Formula & Symmetry & System & experiment & Method & Remark & Calculated band gap [eV] \\
\hline
MgO(110) slab & F$\bar{4}$3m & 16.3 Å film & bulk MgO (NaCl type, Fm-3m): band gap = 8.0 eV & HSE06+D3(BJ) & - & 4.49 \\
GaAlO$_3$(0001) slab & R$\bar{3}$ & 13.4 Å film & GaAlO3 (alloy, R-3c): band gap = 6.45 eV (film, XPS energy-loss onset) & HSE06@PBE & - & 5.27 \\
TaIn$_3$ & P4/mmm & - & - & PBE & - & 0.00 \\
tolbachite (CuCl$_2$) & - & - & - & LDA & doubtful: a missing or small moment may come from starting with too little spin, or none & 0.00 \\
TiIrO$_4$ & - & (100) film, about 10 Å thick ({110} on the underlying tetragonal axes), with S for the outermost O & - & LDA & - & 0.00 \\
Al$_2$CS(11$\bar{2}$0) slab & R3m & 10.4 Å film & - & HSEsol & - & 1.67 \\
InSe & R3m & sheet, 2 layers & InSe (R3m): optical gap = 2.84 eV (nanostructure, 1 layer, 300 K, Photoluminescence) & HSE06@PBE & - & 1.67 \\
CdGa$_2$Se$_4$ & C2 & - & CdGa2Se4 (I-4): band gap = 2.43 eV (single crystal, photoelectric measurements) & HSE06 & - & 2.42 \\
rhombohedral Sb$_2$Se$_3$ & - & sheet, 2 layers & bulk Sb2Se3 (phase not stated): band gap = 1.18 eV (direct) & PBE+D3(BJ) & - & 0.27 \\
NiAs-type NiTe & P63/mmc & (10-10) surface, 13.8 Å film & - & WC & - & 0.00 \\
BiCuSeO & P4/nmm & (100) surface, 5.9 Å film & bulk BiCuSeO (tetragonal ZrCuSiAs type, P4/nmm): band gap = 0.8 eV (powder, 300 K, UV-Vis diffuse reflectance) & HSEsol & doubtful: the step to a band edge, which was taken from another method's bands, may not hold here & 0.00 \\
cubic InP(110) slab & F$\bar{4}$3m & 6.2 Å film & bulk InP (zincblende, F-43m): band gap = 1.34 eV (300 K, direct) & PBEsol & - & 0.54 \\
InGaTe$_2$ & - & sheet & - & r2SCAN & - & 1.73 \\
ZrSnC$_2$ & P$\bar{4}$m2 & - & - & PBE & - & 0.34 \\
ScAlO3 & C2/m & (001) surface, 12.8 Å film & - & LDA & - & 3.70 \\
Al$_2$In$_2$GaP$_3$As$_2$ & Pm & - & - & HSE06+D3(BJ) & - & 1.55 \\